Simulation summary

* monoclinic NaC2O3N2H3 [No. 11]: DFT-r2SCAN calculated least direct gap 2.32 eV
* EuAcAl3O7 [P21]: DFT-r2SCAN calculated least direct gap 0.09 eV, calculated band gap with spin-orbit coupling 0.00 eV
* C7H14ClNS2Sn [P-1]: DFT-HSE06 calculated least direct gap 4.55 eV, calculated band gap with spin-orbit coupling 4.54 eV, calculated least direct gap with spin-orbit coupling 4.54 eV
* K2LiFeH6 [P-3m1]: DFT-HSE06 calculated least direct gap 3.52 eV
* hexagonal Ga2P3O9F3 [No. 176]: DFT-HSE06 calculated least direct gap 7.22 eV, calculated band gap with spin-orbit coupling 7.16 eV
* triclinic PtH14C10O4 [No. 2]: DFT-HSE06 calculated least direct gap 3.62 eV, calculated band gap with spin-orbit coupling 3.42 eV, calculated least direct gap with spin-orbit coupling 3.52 eV
* monoclinic MoScCa2O6 [No. 12]: r²SCAN+U calculated least direct gap 1.16 eV
* Ti4Ge(PO4)6 [R3]: DFT-HSE06 calculated least direct gap 4.34 eV, calculated band gap with spin-orbit coupling 4.28 eV
* Ag3ZrF7 [Cm]: GW (G0W0@r²SCAN) calculated least direct gap 4.48 eV, quasiparticle weight at valence top 0.76, quasiparticle weight at conduction bottom 0.83, calculated band gap with spin-orbit coupling 4.38 eV, calculated least direct gap with spin-orbit coupling 4.41 eV
* CsGeSb [P3m1]: DFT-HSE06 calculated least direct gap 0.41 eV, calculated band gap with spin-orbit coupling 0.19 eV, calculated least direct gap with spin-orbit coupling 0.23 eV
* half-Heusler NiScSb: DFT-HSE06 calculated least direct gap 1.55 eV, calculated band gap with spin-orbit coupling 0.35 eV, calculated least direct gap with spin-orbit coupling 1.50 eV [experiment: band gap 0.38 eV (Arrhenius fit of resistivity)]
* orthorhombic N3H9WS4 [No. 62]: r²SCAN+rVV10 calculated least direct gap 2.12 eV, calculated band gap with spin-orbit coupling 2.11 eV
* rhombohedral BaZrB2O6 [No. 167]: DFT-HSE06 calculated least direct gap 6.04 eV, calculated band gap with spin-orbit coupling 6.04 eV
* monoclinic TmRbCl4 [No. 15]: r²SCAN+rVV10 (remark: 4f levels left out) calculated least direct gap 5.32 eV
* orthorhombic ThBaS3 [No. 62]: r²SCAN+rVV10 calculated least direct gap 2.36 eV, calculated band gap with spin-orbit coupling 2.35 eV
* triclinic Ir3MgLa5O16 [No. 2]: DFT-HSE06 calculated least direct gap 1.19 eV